Simulation summary

beta-tin silicon [I4$_1$/amd], substitutional In, 1 in 48; DFT (PBE); D(E) averaged from about 0.4 eV below to about 0.4 eV above E$_F$: 0.373 states/eV per atom
BaCoNiAs2 [I-4m2], (100) surface, 8.1 Å film; DFT-LDA (remark: doubtful); E$_{vac}$ − E$_F$: 3.8 eV
RbTlGa2Se2Te2 [F222]; HSE06@PBE; computed E$_{gap}$: 1.9 eV
InAlO$_3$ (10-10) [P6$_3$/mmc], 5.6 Å film; DFT (PBEsol); ionisation energy: 6.1 eV
hawleyite (cadmium sulfide), (110)-oriented surface, 8.3 Å film; DFT (PBE); conduction band minimum below the vacuum level: 4.4 eV [experiment: CdS (P63mc): electron affinity = 4.5 eV (n-type)]
Ti$_7$CN$_6$ [R-3m]; DFT (PBE); D(E) averaged from about 0.4 eV below to about 0.4 eV above E$_F$: 0.379 states/eV per atom
CsCl-type TiRu (110), 13.1 Å film; DFT (PBE); γ$_{surf}$: 2.5 J/m2
MoSn$_2$S$_6$ [C2/m], ultrathin sheet, 2 layers; vdW-DF; computed E$_{gap}$: 0.0 eV
In2SeS [R3m]; DFT-LDA; computed lowest direct bandgap: 0.254 eV
luzonite-type Al$_{0.25}$Ga$_{0.75}$As, neutral Ga-on-Al antisite defect, 64-atom cell, from the pure elements; PET-OMat-S (machine-learned potential); ΔE$_f$: 0.3 eV
KMgSb (100) [P4/nmm], 4.8 Å film; vdW-DF-cx; ionisation energy: 2.8 eV
orthorhombic tin selenide [Pnma]; rev-vdW-DF2; mean atomic volume: 27 Å^3/atom [experiment: SnSe (Fm-3m): volume = 27.27 Å³/atom (diffraction)]
ordered PtSi$_{0.25}$Ge$_{0.75}$ [Pm]; DFT (PBE); D(E) averaged from about 0.4 eV below to about 0.4 eV above E$_F$: 0.261 states/eV per atom
ordered Ga$_{0.25}$Al$_{0.75}$Sb$_{0.5}$As$_{0.5}$ [Amm2], neutral Sb self-interstitial, 32-atom cell, from the pure elements; DFT (PBEsol); ΔE$_f$: 3.1 eV
half-Heusler TiNiSi (110), 9.8 Å film; DFT (PBE); ionisation energy: 4.1 eV
Mo2SSe2Te [P3m1]; PBE+D3(BJ); unit-cell parameter a: 3.296 angstrom; unit-cell edge length c: 12.76 angstrom
ordered In$_{0.5}$GaAl$_{0.5}$O$_3$ [R3]; MACE-MPA-0 (machine-learned potential); isotropic shear modulus μ (Hill approximation): 82.63 GPa; E$_{Hill}$: 215.9 GPa; second-order elastic constant C$_{11}$: 331.9 GPa; second-order elastic constant C$_{12}$: 152.4 GPa; second-order elastic constant C$_{13}$: 108.3 GPa; second-order elastic constant C$_{33}$: 285.4 GPa
Co$_2$NiRuSi$_8$ [Fmmm], neutral Si vacancy, 24-atom cell; DFT (PBE); D(E) averaged from about 0.4 eV below to about 0.4 eV above E$_F$: 0.390 states/eV per atom
Si$_2$CGe [R3m]; PET-OMat-S (machine-learned potential); enthalpy of formation: 0.4 eV per atom
Nb2W3C2N3 [P3m1], Hf substituting for Nb (next to 6 C), 25% Hf; WC; D(E) averaged from about 0.4 eV below to about 0.4 eV above E$_F$: 0.283 states/eV per atom
CdHgZnTe$_3$ (010) [Imm2], 9.0 Å film; HSE06 hybrid DFT; computed E$_{gap}$: 1.9 eV
silica [P1], neutral O vacancy (site 7 of 8), 24-atom cell; DFT (PBE); computed width of the largest electronic gap close to E$_F$: 4.765 eV; computed E$_{gap}$ (HOMO-LUMO): 4.765 eV [experiment: SiO2 (P3221): optical gap = 8.5 eV (the onset of absorption, not the exciton's peak, at 80 K, by optical absorption, on a single crystal)]
BiSbSeTe$_2$ [P1], neutral Te vacancy (next to 3 Bi and 3 Sb), 30-atom cell; PBE+D3(BJ); average outward movement of the atoms coordinating the defect site: -0.176 angstrom; greatest distance moved by any host atom: 0.463 angstrom
TaGa3 [I4/mmm], (100) surface, 9.5 Å film; DFT (PBE) (remark: doubtful: it includes the strain energy of another functional's geometry); γ$_{surf}$: 1.4 J/m2